Within rVV10, 1T-TiSSe [P3m1] is found to have a density of states at the Fermi level of 0.209 states/eV per atom and an average band velocity magnitude at E_F of 2.895 10⁵ m/s.
trigonal Se [P3221] was studied in r2SCAN meta-GGA (remark: without LO-TO splitting), where its highest-frequency Γ mode without LO–TO splitting equals 246 cm-1. In the lab, it shows a highest zone-centre phonon of 29.5 meV (trigonal, A1 mode, Raman).
aluminum nitride (at 3 GPa) was studied in GGA-PBE, where its a-axis length equals 3.117 angstrom, its lattice parameter c equals 4.996 angstrom, its crystal density equals 3.238 g/cm³, its avg. NN distance r_NN equals 1.895 angstrom, its shortest center-to-vertex distance in the Al coordination polyhedron equals 1.895 angstrom and its longest center-to-vertex distance in the Al coordination polyhedron equals 1.906 angstrom. Experimentally, AlN (2H, P63mc) at ambient pressure has a = 3.11, c = 4.98 Å. Experimentally, AlN (P63mc) at ambient pressure has a density of 3.25 g/cm³ (ceramic).
Na2TiMoO6 [P4/mmm] was studied in PET-MAD-S 1.6 (machine-learned potential), where its shear modulus (VRH average) equals 102.6 GPa, its Hill Young's modulus E_H equals 257.5 GPa, its single-crystal elastic constant C11 equals 394.2 GPa, its single-crystal elastic constant C12 equals 81.33 GPa, its single-crystal elastic constant C13 equals 69.13 GPa and its single-crystal elastic constant C33 equals 352.6 GPa.
Within GGA-PBEsol, WMoN2 [P3m1] (P3m1 order with 6% unlike pairs) is found to have a formation energy from the elements of -0.52 eV per atom.
Within GGA-PBEsol, ordered Hf0.25Zr0.25Ti0.5O2 [Pmm2] (+1.2% uniaxial strain along [001]) is found to have a longest center-to-vertex distance in the O coordination polyhedron of 2.191 angstrom and an avg. transverse strain ε_T of -0.372 %.
V2WTiO8 [Pm] was studied in DFT-LDA, where its magnetic moment per atom equals 0.27 μB per atom.
Within DFT-LDA, gamma-TiAl [P4/mmm] is found to have a mean atomic volume of 15.2 Å3/atom.
A 2D slab of AlVTe4 (-0.8% biaxial strain in its plane) was studied in GGA-PBEsol, where its avg. NN distance r_NN equals 2.706 angstrom, its thickness excluding van der Waals radii equals 3.531 angstrom, its shortest center-to-vertex distance in the V coordination polyhedron equals 2.667 angstrom and its longest center-to-vertex distance in the V coordination polyhedron equals 2.735 angstrom.
InGaPSb [Pmm2] (-2.4% biaxial strain in the (100) plane) was studied in SevenNet-0 (machine-learned potential), where its mean atomic volume equals 27.5 Å3/atom.
In2ScTiO6 [I4/m] was studied in MACE-MPA-0 (machine-learned potential), where its mean atomic volume equals 12.5 Å3/atom.
Within EAM (force field), PtFeNi6 [Fm-3m] (+1.5% biaxial strain in the (001) plane, other dimensions held) is found to have an E_strain of 6.138 meV/atom and an avg. in-plane stress (+ = tension) of 5.685 GPa.
Sn2Si6C5Ge3 [P3m1] was studied in rev-vdW-DF2, where its a-axis length equals 3.289 angstrom, its lattice parameter c equals 26.34 angstrom, its crystal density equals 4.602 g/cm³ and its avg. NN distance r_NN equals 2.065 angstrom.
Within r2SCAN meta-GGA, Sn3SSeTe [P3m1] (on the lattice of Pb3SSeTe) is found to have an avg. NN distance r_NN of 2.930 angstrom and a mean Sn-site bond distance (CN = 6) of 3.129 angstrom.
Ba2GaTaO6 [P4/mmm] was studied in GGA-PBE, where its crystal density equals 7.554 g/cm³, its avg. NN distance r_NN equals 2.159 angstrom, its a-axis length equals 4.054 angstrom, its lattice parameter c equals 8.310 angstrom and its mean Ga-site bond distance (CN = 6) equals 2.077 angstrom.
GaAl2As3 [P3m1] was studied in PBE+D3(BJ)-ATM+SOC, where its mean atomic volume equals 22.8 Å3/atom.
ordered Ge0.25Si0.75 [P-4m2] was studied in GGA-PBE, where its a-axis length equals 3.919 angstrom, its lattice parameter c equals 5.541 angstrom, its crystal density equals 3.062 g/cm³ and its avg. NN distance r_NN equals 2.390 angstrom.
SnHfS4 [Cmmm] was studied in DFT-LDA, where its density of states N(E) averaged over approximately E_F ± 0.2 eV equals 0.103 states/eV per atom.
A 2D slab of manganese(II) iodide (-1% uniaxial strain along a shortest lattice vector) was studied in SevenNet-l3i5 (machine-learned potential), where its E_strain equals 0.242 meV/atom and its uniaxial stress (tension positive) equals -0.156 N/m.
Within HSE06 hybrid DFT, RuFeTe4 [P2/m] (+1% uniaxial strain along [010]) is found to have a calculated smallest direct gap of 1.572 eV.
Within GGA-PBEsol, K2SnF4 [I4/mmm] is found to have an effective mass of electrons of 0.93 m_e.
Within HSEsol, zincblende gallium nitride is found to have a calculated smallest direct gap of 2.996 eV. As measured, it has a band gap of 3.3 eV (zincblende, 0 K, direct).
Within vdW-DF-C09, WTiSe2Te2 [P-6m2] is found to have a formation energy from the elements of -0.52 eV per atom.
Within DFT-LDA, manganese telluride [Cmcm] is found to have a density of states N(E) averaged over approximately E_F ± 0.4 eV of 0.496 states/eV per atom and a maximum site-projected spin moment of 4.158 Bohr magnetons. In the lab, MnTe (hexagonal NiAs type, P63/mmc) shows an ordered moment of 4.8 μB (for Mn, neutron diffraction).